Formula	Space group	Case	Functional	Remark	Result	measured
B3 AlSb	-	(110) surface, 6.5 Å film	r²SCAN	-	surface energy 0.7 J/m²	-
Ir2P	Fm-3m	(111) surface, 16.1 Å film	GGA-PBEsol	doubtful: it includes the strain energy of another functional's geometry	surface energy 2.2 J/m²	-
In2Ga5P7	Imm2	-	AM05	doubtful: it includes the strain energy of another functional's geometry	energy of formation -0.3 eV per atom	-
WS2	#194	2D sheet, 1 layer	vdW-DF	-	cleavage energy 0.3 J/m²	-
CaBe2AsP	#12	-	GGA-PBE	doubtful	mean electronic relative permittivity 10.02; long-wavelength refractive index (mean over directions) 3.166	-
In2GaP3	#44	(010) surface, 18.2 Å film	GGA-PBEsol	-	mean distance to the nearest neighbour 2.423 Å; distance between the film's outermost nuclei 16.48 Å; shortest distance between two atoms 2.353 Å	-
Al2NP	#166	point defect Al_P (q = 0), 28-atom cell	TPSS	-	density of states within about 0.4 eV of the Fermi level 0.138 states/eV per atom	-
α-MoSi2	-	(001) surface, 3.9 Å film	GGA-PBEsol	-	mean distance to the nearest neighbour 2.483 Å; distance between the film's outermost nuclei 2.440 Å; shortest distance between two atoms 2.440 Å	-
Ni3Sb	Pmmn	(100) surface, 4.3 Å film	GGA-PBE	doubtful	density of states within about 0.2 eV of the Fermi level 1.134 states/eV per atom	-
NaTaO3	#161	-	GGA-PBE	-	volume 12 Å³ per atom	NaTaO3 (Pnma): volume = 12.54 Å³/atom (diffraction)
CuNiCo4S8	#216	-	MS2	doubtful: it includes the strain energy of another functional's geometry	energy of formation -0.6 eV per atom	-
cubic diamond (C)	-	(111) surface, 4.1 Å film, hydrogen-capped	GGA-PBE	-	ionization potential 4.1 eV	-
ZnGa2O4	#141	-	r²SCAN	-	calculated widest gap near the Fermi level 3.173 eV; calculated gap between filled and empty levels 3.173 eV	-
SrGa2Se4	#66	point defect Vac_Ga (q = 0), 28-atom cell	r²SCAN	-	calculated widest gap near the Fermi level 1.544 eV; calculated gap between filled and empty levels 0.000 eV	-
Pt3Se4Te2	#164	-	vdW-DF2	-	density of states within about 0.4 eV of the Fermi level 0.307 states/eV per atom	-
fluorite-type PtAl2	Fm-3m	Ge substituting for Al, 1 in 16	GGA-PBEsol	-	substitution energy 0.6 eV	-